## LaInGa2S6 [P4/mmm]
GGA-PBEsol results
density of states within about 0.2 eV of the Fermi level: 0.719 states/eV per atom

## Cr2MnB2 [P4/mbm]
MACE-MPA-0 (machine-learned potential) results
remark: not the ground state
energy of formation: -0.47 eV per atom

## LaTaO4 [P-4m2], pressurized to 4.5 GPa
GGA-PBEsol results
volume: 12.0 Å³ per atom
observed: LaTaO4 (Cmc21) at ambient pressure: volume 13.70 Å³/atom (diffraction)

## MnFe2Ni9 [P-3m1], under uniaxial strain of -1.5% in the [11-20] direction
MEAM (force field) results
volume: 11.2 Å³ per atom

## GaAl3O6 [R-3], under uniaxial strain of -3% in the [0001] direction
GGA-PBEsol results
mean transverse strain: 0.480 %

## VSeTe [P-3m1], P-3m1 configuration, 25% heteroatomic pairs
DFT-LDA results
net moment: 0.26 μB per atom

## Ba5P4 [Pnma], under uniaxial strain of +1.6% in the [001] direction
r²SCAN results
calculated smallest direct gap: 1.347 eV

## InAuO [Cmme], pressurized to 1.5 GPa
GGA-PBE results
remark: doubtful
density of states within about 0.2 eV of the Fermi level: 0.071 states/eV per atom

## W3GeSi5 [Cm]
PET-OMAD-S (machine-learned potential) results
shear modulus (Hill average): 163.3 GPa
Young's modulus (Hill average): 389.0 GPa
Poisson's ratio (Hill average): 0.191
longitudinal speed of sound in a polycrystal: 6.429 km/s
transverse speed of sound in a polycrystal: 3.972 km/s
elastic Debye temperature: 546.0 K

## Ga3PAsSb [Imm2]
r²SCAN results
density: 5.085 g/cm³
mean distance to the nearest neighbour: 2.462 Å
lattice constant a: 4.068 Å
lattice constant b: 4.069 Å
lattice constant c: 17.23 Å
mean distance from the Ga site to its 4 nearest neighbours: 2.492 Å

## ZrTiN2Br2 [Pmm2]
PBE+D3(BJ) results
volume: 19.8 Å³ per atom

## MoAlGe [P3_212], (0001) plane strained biaxially by +2.4%, remaining dimensions unchanged
GGA-PBEsol results
density of states within about 0.2 eV of the Fermi level: 0.596 states/eV per atom
energy relative to the unstrained cell: 20.07 meV/atom
mean in-plane stress, positive in tension: 8.608 GPa

## CdZnW2O8 [P2], (001) plane strained biaxially by -3%, remaining dimensions unchanged
vdW-DF-cx results
remark: doubtful
hole mass (harmonic mean over directions): 1.034 m_e

## CuFeSe2 [R-3m], initial symmetry R-3m
DFT-LDA results
remark: doubtful: it includes the strain energy of another functional's geometry
energy of formation: -0.07 eV per atom

## ScPb2NbO6 [Amm2]
HSE results
calculated band gap: 3.89 eV
observed: ScPb2NbO6 (alloy, Pm-3m): band gap 3.2 eV (optical absorption edge)

## RbOH [Cmcm]
r²SCAN results
longest distance from Rb to its first shell of neighbours: 3.201 Å